* Cu3SbS4 (P-43m): DFT-r2SCAN mass density 4.720 g/cc, average nearest-neighbor distance 2.308 Å, lattice parameter along the a axis 5.372 Å, ⟨dNN⟩ (Sb site, 4-fold coordination) 2.454 Å [experiment: Cu3SbS4 (famatinite, I-42m): density = 4.687 g/cm³ (298 K, mineral, pycnometric)]
* AlCuPdBa (R3m): PET-OMat-S (machine-learned potential) (remark: without LO-TO splitting) highest Γ-point phonon frequency 280 cm⁻¹
* ordered Mg0.5Zn0.5O (I4_1/amd), -0.75% (001) biaxial strain: DFT-PBEsol atomic volume 9 Å3/atom
* RbCl2 (I4/mmm): B1WC theoretical bandgap energy 4.2 eV
* lithium peroxide (P4_2/mmc): DFT-r2SCAN density of states within about 0.2 eV of the Fermi energy 0.140 states/eV per atom, direction-averaged ωp 5.989 eV, intraband plasma energy for polarisation parallel to the c axis 10.24 eV, mean ρ0 × λ over crystal directions 13.58 10⁻¹⁶ Ω m², (ρλ)_ab 55.87 10⁻¹⁶ Ω m², ρλ product along [001] 5.404 10⁻¹⁶ Ω m²
* ordered Cs0.75Rb0.25I (Cmmm): PET-OMat-S (machine-learned potential) isotropic shear modulus μ (Hill approximation) 3.97 GPa, modulus of elasticity (Hill average) 10.28 GPa, ν_VRH 0.296, aggregate compressional wave velocity VP 1.977 km s⁻¹, transverse elastic wave velocity in the polycrystal 1.064 km s⁻¹, Debye temperature from elastic constants 90.96 K
* D022 VAl3 (I4/mmm): DFT-r2SCAN atomic volume 14 Å3/atom
* Pb3SnSSe3 (Pmm2): PET-OMat-S (machine-learned potential) Debye temperature from elastic constants 170.2 K
* V5Ir (Cmmm): DFT-PBEsol atomic volume 13 Å3/atom
* ordered Mg0.25Cd0.75Te (Pmm2), +1.2% shear, axes [001] and [010]: DFT-HSE06 average nearest-neighbor distance 2.818 Å, shortest Te–X distance (X in the first shell) 2.796 Å, longest Te–neighbour distance in the first coordination sphere 2.848 Å
* HfPb2GeN4 (Cm): SevenNet-0 (machine-learned potential) lowest ω_opt(Γ) (< 0 if imaginary) 37.63 cm⁻¹
* ordered Sc0.5Al0.5N (R3m), using the GaAlN2 cell parameters: DFT (LDA) (remark: doubtful) hole effective mass (harmonic mean over directions) 3.001 m₀
* Ge6SiC (R3m), uniaxial strain ε = +1% along [0001]: DFT (LDA) density of states within about 0.2 eV of the Fermi energy 0.064 states/eV per atom, strain-induced change in total energy 1.129 meV atom⁻¹, uniaxial normal stress (compression negative) 1.911 GPa
* ScSbGa2O6 (Pcc2): DFT-PBEsol average electronic part of the relative permittivity 4.876, zero-frequency electronic refractive index (directional average) 2.208
* Pb3Ge4S3Se4 (R3m): DFT-r2SCAN formation energy -0.3 eV per atom
* CdRb2F4 (I4/mmm), -0.8% (001) biaxial strain: WC theoretical minimum direct energy gap 4.834 eV
* Cr2Zn (I4/mmm): PET-OMat-S (machine-learned potential) (remark: not the ground state) atomic volume 13 Å3/atom
* Pd5Mn (P4/mmm): DFT-r2SCAN (remark: not the ground state) net spin moment 0.6 Bohr magnetons per atom
* Ba2GeAl (R3m): DFT-PBEsol mean ρ0 × λ over crystal directions 21.94 10⁻¹⁶ Ω m², (ρλ)_ab 18.35 10⁻¹⁶ Ω m², ρλ product along [001] 36.06 10⁻¹⁶ Ω m², ν_VRH 0.280
* nickel tungstate (P2/c), +0.75% (010) biaxial strain: DFT-r2SCAN (remark: not the ground state; without LO-TO splitting) highest Γ-point phonon frequency 870 cm⁻¹ [experiment: unstrained NiWO4 (P2/c): highest zone-centre phonon = 887 cm⁻¹ (powder, Raman scattering)]
* Ga3Au2Y (P6/mmm): DFT-PBEsol lowest ω_opt(Γ) (< 0 if imaginary) -57.15 cm⁻¹
* Ag2IrMg6 (P-3m1): DFT-r2SCAN density of states within about 0.2 eV of the Fermi energy 0.354 states/eV per atom
* La2Zn3NiAl2 (P3m1): DFT-r2SCAN density of states within about 0.2 eV of the Fermi energy 0.611 states/eV per atom
* Mg4ZnO5 (R-3m), at 3 GPa: DFT-r2SCAN atomic volume 9 Å3/atom